Benchmark for CdGeP2 (I-42d)

Lattice thermal conductivity at 300 K
- calculated, Boltzmann equation in PET-MAD, on a structure that the potential relaxed and DFT didn't, by the Boltzmann equation in a learned potential: 13.02 W/(m K)
- lab: 11 W/(m K) (thermal conductivity, 300 K)